DFT results

Ta$_8$Ge (I4/mmm, No. 139) | MS-B86bl | density of states within about 0.2 eV of the Fermi energy: 0.904 states/eV per atom
YScZnIn (P-43m, No. 215) | HSE (remark: doubtful: it includes the strain energy of another functional's geometry) | total-energy difference E − E(ordered F-43m): -7.361 meV per atom
BaTi$_2$O$_5$ (C2/m, No. 12), at 4 GPa | r²SCAN | cell volume per atom: 12.4 Å3/atom; vs measured: BaTi2O5 (C2/m) at ambient pressure: volume = 12.68 Å³/atom (diffraction)
WRh2Al (P4/mmm) | r²SCAN | cell volume per atom: 13.9 Å3/atom
Au$_2$NiSn (P4/nmm, No. 129) | GGA-PBEsol | D$_{calc}$: 14.53 g/cc | average nearest-neighbor distance ⟨d$_{NN}$⟩: 2.708 Å | lattice parameter a: 4.046 Å | length of lattice vector c: 7.980 Å | average distance from the Au site to its first coordination shell: 2.933 Å
CsVCl3 (P63/mmc), +1% biaxial strain in the (0001) plane | N12 (remark: doubtful: the run may have ended in a false, metastable or unconverged electronic or spin state) | cell volume per atom: 27.3 Å3/atom; vs measured: unstrained CsVCl3 (P63/mmc): volume = 26.79 Å³/atom (diffraction)
SrCrF$_4$ (I4/mcm, No. 140), ferromagnetic (101) planes stacked antiferromagnetically | GGA-PBEsol | calculated bandgap: 1.94 eV
Nb$_7$Mn (I4/mmm, No. 139) | HSEsol | calculated bandgap: 0.00 eV
Mg$_2$HfTiIr$_2$Zn$_2$ (P-4m2, No. 115) | HSE | density of states within about 0.2 eV of the Fermi energy: 0.512 states/eV per atom
CuCrO$_2$ (P6$_3$/mmc, No. 194), moments aligned in the same direction | LDA+U | net spin moment: 0.75 μB/atom
CaMgMo$_2$N$_6$ (P1, No. 1), +2% biaxial strain parallel to (010) | GGA-PBEsol (remark: doubtful: it relaxed to a cell whose proportions differ from the given one's by over 8%) | m$_e$*: 0.75 m0
Co$_4$Al$_3$Ge (Pmmm, No. 47) | WC | net spin moment: 0.17 μB/atom
In3NAsSb (Cm), Cm order with 67% unlike pairs | SevenNet-0 (machine-learned potential) | bulk modulus B: 48 GPa
Pb$_2$HgS$_2$I$_2$ (C2/m, No. 12) | HSE | calculated bandgap: 2.79 eV
CaCr$_2$S$_4$ (P2/m, No. 10), moments aligned in the same direction | AM05 | net spin moment: 0.86 μB/atom
Ni12AlSi3 (P4/mmm), +4.5% uniaxial strain along [001] | HSE | calculated bandgap: 0.00 eV
C$_{20}$H$_{16}$Br$_2$ (P-1, No. 2) | HSE06+D3 | lattice parameter a: 4.439 Å | lattice parameter b: 7.495 Å | length of lattice vector c: 12.51 Å | D$_{calc}$: 1.706 g/cc | average nearest-neighbor distance ⟨d$_{NN}$⟩: 1.180 Å | minimum first-shell distance around H: 1.082 Å
C$_{15}$H$_{10}$O$_2$ (P-1, No. 2) | rVV10 (remark: without LO-TO splitting) | top zone-centre optical mode: 3145 1/cm
Sr$_2$TiPbO$_6$ (R-3, No. 148) | SevenNet-0 (machine-learned potential) (remark: without LO-TO splitting) | top zone-centre optical mode: 689 1/cm
HfN (P6$_3$/mmc, No. 194), initial structure: NiAs type | LDA (remark: doubtful: it includes the strain energy of another functional's geometry) | total energy with respect to the P63/mmc structure: 347.7 meV per atom
C$_8$H$_6$Se$_2$ (P2$_1$/c, No. 14), using the C$_8$H$_6$S$_2$ cell parameters | MACE-MPA-0+D3(BJ) (machine-learned potential) (remark: without LO-TO splitting) | top zone-centre optical mode: 3156 1/cm
Mn$_2$CuIn (F-43m, No. 216) | SevenNet-l3i5 (machine-learned potential) | lowest q = 0 optical phonon frequency ν$_{opt}$ (minus sign if imaginary): 139.1 1/cm
BaAs$_3$ (C2/m, No. 12), [001] axis strained uniaxially by -1% | r²SCAN | longest Ba bond length in the first coordination shell: 3.780 Å | avg. transverse strain ε$_T$: 0.258 %
InAlWS$_6$ (P-31c, No. 163) | r²SCAN | D$_{calc}$: 4.764 g/cc | average nearest-neighbor distance ⟨d$_{NN}$⟩: 2.404 Å | lattice parameter a: 6.147 Å | length of lattice vector c: 11.04 Å | average distance from the S site to its 2 nearest neighbors: 2.374 Å